N$_4$ThTi$_2$ [#11]; r²SCAN; E$_{form}$ -1.7 eV per atom
D019 Al$_3$Y; GGA-PBE; E$_{form}$ -0.4 eV per atom [expt.: formation enthalpy = -186 kJ/mol, or -0.481 eV per atom (give or take 0.019, at 298 K, by high-temperature Calvet calorimetry)]